According to DFT (PBE), AlV (P-6m2) (remark: doubtful: it includes the strain energy of another functional's geometry) has a formation energy of -0.16 eV per atom. According to PET-OMat-S (machine-learned potential), Ni2SrAs2 (No. 139) has a formation energy of -0.66 eV per atom. According to DFT (r2SCAN), Sn2Cu3Mn3 (No. 38) (remark: doubtful: it includes the strain energy of another functional's geometry) has a formation energy of 0.05 eV per atom. According to DFT (PBE), α-lithium metaaluminate has a formation energy of -2.71 eV per atom. Experiment gives LiAlO2 (P41212) a formation enthalpy of -1190 kJ/mol (298 K, Kubaschewski's thermochemical tables). According to PET-OMat-S (machine-learned potential), Ta3Nb3C2N4 (C2) has a formation energy of -0.84 eV per atom. At the MACE-MPA-0 (machine-learned potential) level, NaLiTaNbO6 (R3) shows a formation energy of -2.71 eV per atom. At the DFT (PBEsol) level, PbSnSi3Ge5 (No. 1) shows a formation energy of 0.10 eV per atom. According to DFT (PBEsol), Ga2Sc2Mg (No. 127) has a formation energy of -0.55 eV per atom.